DFT results

orthorhombic C4CuK3 in Ibam, No. 72 by DD-r2SCANH with spin-orbit coupling → excess of the smallest direct bandgap over the fundamental bandgap at the DD-r2SCANH level 0.04 eV
triclinic Cs3K2O11Os2 in P1, No. 1 by DFT (r2SCAN) (remark: the magnetic order is undecided) → net magnetic moment μ 0.06 Bohr magnetons per atom
orthorhombic CLaMn2Si in Cmcm, No. 63 by DFT (r2SCAN) → heat of formation -0.40 eV per atom
BiScO3 in R3c by DFT (r2SCAN) → cell volume per atom 13.8 Å³/atom [measured: BiScO3 (C2): volume = 13.73 Å³/atom (diffraction)]
cubic OsPtTi6 in Pm-3, No. 200 by DFT (PBE) → cell volume per atom 15.9 Å³/atom
orthorhombic BHMg2N2 in Imm2, No. 44 by DFT (r2SCAN) → heat of formation -0.84 eV per atom
monoclinic Mg3O4V in P2/c, No. 13, double counting: following, kelvin: 600 by PBEsol+DMFT at 600 K → magnetic-ion contribution to the states at the poorer edge of the DMFT gap (0 if there is no gap or a wide band sets it) 74 %
trigonal AuLu2NaO4 in P-3m1, No. 164 by hybrid DFT (HSE06) → calculated band-gap energy 3.69 eV
hexagonal F3RbV in P63/mmc, No. 194 by hybrid DFT (HSE06) → calculated band-gap energy 4.04 eV
tetragonal Mn2PdPt in I4/mmm, No. 139 by DFT (r2SCAN) → ρ_calc 11.62 g/cm3, signed distance to the hull of all other phases (positive above) -11 meV/atom, cohesive energy per atom 4.72 eV per atom, electronic DOS g(E_F) 0.10 per eV per atom
monoclinic copper thiogallate (CuGaS2) in Cm, No. 8 by DFT (r2SCAN) → heat of formation -0.69 eV per atom
Na3Cu2Fe2O8 in Pm by r2SCAN+U → cell volume per atom 10.9 Å³/atom
tetragonal Al8Fe4Nb in I4/mmm, No. 139 by DFT (r2SCAN) → net magnetic moment μ 0.52 Bohr magnetons per atom
orthorhombic Li3NaO2 in Ibam, No. 72 by r2SCANh → calculated direct gap E_g^dir 5.53 eV, ρ_calc 2.23 g/cm3, signed distance to the hull of all other phases (positive above) 75 meV/atom
monoclinic Li3NaO8S2 in C2/m, No. 12 by hybrid DFT (HSE06) → heat of formation -1.91 eV per atom
monoclinic potassium chlorostannate by r2SCAN+rVV10 → cell volume per atom 27.1 Å³/atom [measured: K2SnCl6 (P4/mnc): volume = 27.61 Å³/atom (diffraction)]